Calculated properties

cesium fluorosilicate (Fm-3m) by PBEsol (remark: without LO-TO splitting) → highest Γ-point phonon frequency 703 cm-1 [observed: highest zone-centre phonon 723 cm⁻¹ (powder, infrared absorption in Nujol mull)]
epsilon-titanium dihydride by revPBE (remark: without LO-TO splitting) → highest Γ-point phonon frequency 1312 cm-1
ordered Sc<sub>0.5</sub>In<sub>0.5</sub>N (R-3m), +1.5% biaxial strain in the (0001) plane by PBEsol (remark: without LO-TO splitting) → highest Γ-point phonon frequency 562 cm-1
MgCo<sub>6</sub>Si<sub>6</sub> (P6/mmm) by SevenNet-l3i5 (machine-learned potential) (remark: without LO-TO splitting) → highest Γ-point phonon frequency 481 cm-1
Na<sub>4</sub>IrO<sub>4</sub> (I4/m), at 10 GPa by PBE (remark: without LO-TO splitting) → highest Γ-point phonon frequency 739 cm-1
SrCdSn2O6 (R3) by MACE-MPA-0 (machine-learned potential) (remark: without LO-TO splitting) → highest Γ-point phonon frequency 584 cm-1
wurtzite InAs (P63mc), -2% biaxial strain in the (0001) plane by SevenNet-0 (machine-learned potential) (remark: without LO-TO splitting) → highest Γ-point phonon frequency 195 cm-1 [observed: InAs (P63mc): highest zone-centre phonon 217.2 cm⁻¹ (nanostructure, 78 K, Raman scattering)]
MgSnZnO<sub>3</sub> (P3m1) by r2SCAN (remark: without LO-TO splitting) → highest Γ-point phonon frequency 572 cm-1